We ran r2SCAN on InVO4-III and found that its V/N is 13.6 Å3/atom. In experiments on InVO4 (Cmcm), the volume is 13.53 Å³/atom (diffraction).
We ran r2SCAN on HfPdNiAl (F-43m) and found that its V/N is 15.1 Å3/atom.
When Ba2La4FeCo (R3m) (superlattice with 1/1 periodicity) is calculated with r2SCAN+rVV10, the V/N is 35.5 Å3/atom.
We ran HSE06 on BSiGeAs (P-4) (superlattice with 2/2 periodicity) and found that its V/N is 16.9 Å3/atom.
When chalcopyrite MgSiAs2 is calculated with r2SCAN, the V/N is 23.4 Å3/atom.
When Mg2STe (I-42d) is calculated with r2SCAN, the V/N is 27.6 Å3/atom.
When LaNi2Pb (Pmma) is calculated with PET-OMat-S (machine-learned potential), the V/N is 20.5 Å3/atom.
We ran r2SCAN on CaZnOS (P6_3mc) and found that its V/N is 17.3 Å3/atom.
When LiYbAg2P2 (P-3m1) is calculated with r2SCAN, the V/N is 17.4 Å3/atom.
When Ag2CuNiIn4 (P-6m2) (superlattice with 2/2 periodicity) is calculated with MACE-MPA-0 (machine-learned potential), the V/N is 19.5 Å3/atom.
We ran PET-OMat-S (machine-learned potential) on Ta2Co (I4/mcm) and found that its V/N is 15.5 Å3/atom. Experiment gives it a volume of 15.49 Å³/atom (diffraction).
We ran PET-OMat-S (machine-learned potential) on CsNaZn2AsP (P4mm) (superlattice with 1/1 periodicity) and found that its V/N is 26.3 Å3/atom.
We ran r2SCAN on IrRhGe2 (P21/c) (2 + 2 superlattice) and found that its V/N is 15.3 Å3/atom.
We ran PBEsol on Ru6Co4CuNi (P3m1) (superlattice with 2/2 periodicity) and found that its V/N is 12.2 Å3/atom.
We ran PBEsol on rutile GeO2 and found that its V/N is 9.4 Å3/atom. When it is measured, the volume is 9.22 Å³/atom (diffraction).
When B2 MgY (Pm-3m) is calculated with MACE-MPA-0 (machine-learned potential), the V/N is 27.6 Å3/atom. Measurements on it find a volume of 27.65 Å³/atom (diffraction).